Calculated properties

β-Si3N4, substitutional Rh on the Si site, 1 out of 18; LDA; theoretical largest gap near EF: 1.702 eV; theoretical energy gap between occupied and unoccupied states: 0.206 eV; vs experiment: undoped Si3N4 (Fd-3m): band gap = 5.05 eV
Nb2Mo8CuPtAl4 (space group Cm); r2SCAN; D_calc: 8.917 g/cm³; avg. NN distance rNN: 2.523 Å; cell length a: 9.783 Å; length of lattice vector b: 9.849 Å; lattice parameter c: 7.053 Å; β (conventional cell): 133.7 deg
NbMoSSe3 (space group Pmm2); optB88-vdW; density of states N(E) averaged over approximately EF ± 0.4 eV: 0.518 states/eV per atom
HfNb2N (space group P4/nmm), (100) surface, 6.5 Å film; mBEEF (remark: doubtful: it includes the strain energy of another functional's geometry); surface formation energy: 2.38 J m-2
rhombohedral MgZnIn4O8 (space group R3m), neutral O vacancy (next to 3 In and 1 Zn), 28-atom supercell, elemental reference states; LDA (remark: doubtful: it includes the strain energy of another functional's geometry); formation enthalpy: 4.35 eV
monoclinic Zn2Sn2PBiSb2 (space group C2); LDA (remark: doubtful: it includes the strain energy of another functional's geometry); energy of mixing ΔE_mix (reference states: Zn2Sn2PSb3 and Zn2Sn2PBi3, both in space group C2): -2.568 meV per atom
cubic Cu (space group Fm-3m), vanadium substitutional, 1 out of 27; r2SCAN; density of states N(E) averaged over approximately EF ± 0.4 eV: 0.363 states/eV per atom; spin polarization near the Fermi level: 14.57 %; net spin magnetisation per cell: 2.844 Bohr magnetons; maximum spin magnetic moment on a single atom: 2.125 Bohr magnetons
trigonal Nb10Si7 (space group P-31m), neutral Si vacancy (6-fold site), 34 atoms/cell; r2SCAN (remark: doubtful: the average over energy may be far from the value at the Fermi level itself, and can even change the other way); density of states N(E) averaged over approximately EF ± 0.4 eV: 0.564 states/eV per atom
hexagonal Hf3N (space group P6322), neutral N vacancy, 24-atom simulation cell, Hf-rich chemical potentials; PBEsol; formation enthalpy: 0.26 eV
tetragonal Hf5Fe4Ga (space group P4/mmm); r2SCAN; total magnetic moment per atom: 0.18 μB per atom
tetragonal Co3Pd(100) surface (space group I4/mmm), 7.2 Å thin film; r2SCAN; surface formation energy: 2.14 J m-2
antifluorite Mg2Ge(111) surface, 14.7 Å thin film; PBEsol; theoretical minimum direct band gap: 0.813 eV; vs experiment: bulk Mg2Ge (antifluorite, Fm-3m): smallest direct gap = 1.64 eV (E0 transition at k = 0, tentative assignment, electroreflectance)